Calculations on vanadium ditelluride in P6$_{3}$mc (at 0.5 GPa) with DFT-LDA (remark: doubtful) yield a net magnetization of 0.00 μB per atom.
With GGA-PBEsol, we obtain for Mn$_{4}$Rh$_{4}$CuIr$_{3}$Si$_{4}$ in P$\bar{4}$3m a net magnetization of 1.12 μB per atom.
Calculations on Y2Co8SiGe in Immm with GGA-PBEsol yield a net magnetization of 0.52 μB per atom.
Calculations on Co$_{4}$PdCu in P$\bar{6}$ (+1.6% uniaxial strain along [11-20]) with HSE (remark: doubtful: the cells may be in different spin or electronic states, so their differences needn't come from the stated change) yield a net magnetization of 1.37 μB per atom.
Calculations on Hf2MoTiO8 in C222 with GGA-PBEsol yield a net magnetization of 0.14 μB per atom.
With r²SCAN, we obtain for Ba$_{2}$MnO$_{3}$ in P$\bar{3}$m1 a net magnetization of 0.83 μB per atom.
With GGA-PBEsol, we obtain for Ti$_{3}$MoCo$_{2}$ in P$\bar{3}$m1 (on the lattice of Ti3MoRh2) a net magnetization of 0.05 μB per atom.
Calculations on La2MnZnAs2S2 in P-4m2 (+1% biaxial strain in the (100) plane, other dimensions held) with GGA-PBEsol yield a net magnetization of 0.00 μB per atom.
With GGA-PBEsol, we obtain for FeCoPdNi in P2/m (-0.5% biaxial strain in the (001) plane) a net magnetization of 1.37 μB per atom. Experimentally, unstrained Fe0.25Co0.25Ni0.25Pd0.25 (alloy, Fm-3m) has a saturation moment per atom of 1.478 μB (magnetization isotherm at 50 K).
Calculations on MgVGaO4 in Imma, orthorhombic with HSE yield a net magnetization of 0.29 μB per atom.
With HISS, we obtain for Ti4CrN4 in I4/m (+2.4% biaxial strain in the (001) plane) a net magnetization of 0.30 μB per atom.
Calculations on FePt3Ni2 in P1 (P1 order) with r²SCAN yield a net magnetization of 0.98 μB per atom.
Calculations on Hf2FeN in P63/mmc with HSE12s yield a net magnetization of 0.35 μB per atom.
Calculations on YCoGe in P6$_{3}$/mmc (on the lattice of UCoGe) with r²SCAN yield a net magnetization of 0.21 μB per atom.
Calculations on Sc4RuCo in P4/mmm with DFT-LDA yield a net magnetization of 0.05 μB per atom.
With optB86b-vdW+SOC, we obtain for UCo$_{2}$Si$_{2}$ in Fmmm (+3% biaxial strain in the (001) plane) a net magnetization of 0.01 μB per atom.
With r2SCAN+rVV10, we obtain for Rh$_{2}$AgCu$_{3}$ in P4/mmm a net magnetization of 0.28 μB per atom.
With HSE, we obtain for Gd$_{2}$AgZn in P4/mmm (+2% biaxial strain in the (001) plane) a net magnetization of 3.81 μB per atom.
Calculations on BaLaNiSbO$_{6}$ in Cm (on the lattice of BaLaNiBiO6) with HSE yield a net magnetization of 0.20 μB per atom.
Calculations on MnCo6Ga6 in Immm with r²SCAN yield a net magnetization of 1.00 μB per atom.
Calculations on UAgAl in P6$_{3}$/mmc with GGA-PBEsol yield a net magnetization of 0.92 μB per atom.
With HSE, we obtain for Mg$_{2}$MnCl$_{6}$ in C2/m (spins alternating (110) planes) a net magnetization of 0.00 μB per atom.
With optPBE-vdW, we obtain for V$_{3}$MnGa$_{2}$C$_{2}$ in P$\bar{3}$m1 (P-3m1 order with 0% unlike pairs) a net magnetization of 0.28 μB per atom.
Calculations on WTiCrC$_{3}$ in P$\bar{6}$m2 (P-6m2 order with 0% unlike pairs) with HSE yield a net magnetization of 0.04 μB per atom.
With HLE17, we obtain for Mn2GaAl in P4/mmm a net magnetization of 1.58 μB per atom.
With HSE, we obtain for FeCoNi$_{6}$ in Cmcm a net magnetization of 1.19 μB per atom.
Calculations on CrCo$_{4}$ in I4/m with GGA-PBEsol (remark: doubtful) yield a net magnetization of 0.66 μB per atom.
With MVS, we obtain for ZrCuF$_{6}$ in Fm$\bar{3}$m (on the lattice of ZrAuF6) a net magnetization of 0.12 μB per atom.
Calculations on Ba$_{2}$MnSe$_{4}$ in Fmmm (-3% uniaxial strain along [100], other dimensions held) with HSE (remark: not the ground state) yield a net magnetization of 0.00 μB per atom.
With GGA-PBEsol, we obtain for NpAsS in P4/nmm a net magnetization of 1.20 μB per atom.
With AM05, we obtain for V$_{5}$CuFe$_{4}$ in P4/mmm a net magnetization of 0.09 μB per atom.
Calculations on Ni$_{2}$AgCu$_{5}$ in C2/m (+2% biaxial strain in the (010) plane, other dimensions held) with r²SCAN yield a net magnetization of 0.10 μB per atom.